Calculated properties

When LiFeF6 (R-3) is calculated with MS1, the volume per atom is 13.4 A^3/atom.
We ran SevenNet-0 (machine-learned potential) on InBiTeSe (R3m) (remark: doubtful: it relaxed to a cell whose proportions differ from the given one's by over 8%) and found that its volume per atom is 33.1 A^3/atom.
When AgErTe2 (P-421m) (at 1 GPa) is calculated with GGA-PBEsol, the volume per atom is 27.4 A^3/atom.
We ran HSE on CoLaSb (I41md) (remark: doubtful: it relaxed to a cell whose proportions differ from the given one's by over 8%) and found that its volume per atom is 23.3 A^3/atom.
When Al3AgTi (P3m1) (at 20 GPa) is calculated with PET-MAD-S 1.6 (machine-learned potential), the volume per atom is 15.4 A^3/atom.
Measurements on unstrained Bi2O3 (Pccn) find a volume of 17.62 Å³/atom (293 K, diffraction). We ran r²SCAN on epsilon-Bi2O3 (+1% uniaxial strain along [100]) and found that its volume per atom is 18.2 A^3/atom.
When Mo5NbTa6 (Immm) is calculated with r²SCAN+rVV10, the volume per atom is 16.7 A^3/atom.
We ran GGA-PBEsol on ordered CdS0.75Se0.25 (P3m1) and found that its volume per atom is 25.7 A^3/atom.
In experiments on unstrained C2H7N3O2 (P-1), the volume is 7.98 Å³/atom (293 K, diffraction). We ran HSE06+D3 on C2H7N3O2 (P-1) (-1.2% biaxial strain in the (010) plane) and found that its volume per atom is 7.7 A^3/atom.
We ran PET-OMat-S (machine-learned potential) on FeZr2Si2 (C2/m) (-1.5% uniaxial strain along [001]) and found that its volume per atom is 16.0 A^3/atom.
When C3Se8 (P-1) (at 1 GPa) is calculated with rVV10, the volume per atom is 22.6 A^3/atom.
When Ta2Ca3O3Se4 (P63) is calculated with GGA-PBEsol, the volume per atom is 19.6 A^3/atom.
We ran r²SCAN on Cu2CaO3 (Pmmn) (+3% uniaxial strain along [100]) and found that its volume per atom is 12.3 A^3/atom.
When InGaAl2BP5 (Cm) is calculated with GGA-PBEsol, the volume per atom is 19.2 A^3/atom.
We ran r²SCAN on rhombohedral AlBiO3 (R3c) (-2.4% uniaxial strain along [11-20]) and found that its volume per atom is 11.0 A^3/atom.
We ran PET-OMat-S (machine-learned potential) on MoW2SiC4 (P3m1) (-1% biaxial strain in the (0001) plane) and found that its volume per atom is 12.1 A^3/atom.
We ran GGA-PBEsol on Ag2Cs3I (P4/mmm) (+1.5% uniaxial strain along [100]) and found that its volume per atom is 42.9 A^3/atom.
We ran PET-OMat-S (machine-learned potential) on Pt5Ru2Al7 (Cmmm) and found that its volume per atom is 14.3 A^3/atom.
We ran AM05 on MgCuRbS2 (Cmme) and found that its volume per atom is 24.4 A^3/atom.
When AlFeLa2O6 (C2/m) is calculated with MACE-MPA-0 (machine-learned potential), the volume per atom is 11.9 A^3/atom.
When NbW3Mo (Fmm2) (at 4 GPa) is calculated with GGA-PBEsol, the volume per atom is 15.7 A^3/atom.
We ran MACE-MPA-0 (machine-learned potential) on Hg3SnSe4 (I-42m) (+2% uniaxial strain along [100]) and found that its volume per atom is 33.3 A^3/atom.
When TaLaN2O (Fmmm) (+3% uniaxial strain along [100]) is calculated with GGA-PBEsol, the volume per atom is 13.1 A^3/atom.
When Hf4Se5S3 (Pm) (Pm order with 50% unlike pairs) is calculated with r²SCAN+D3(BJ), the volume per atom is 24.5 A^3/atom.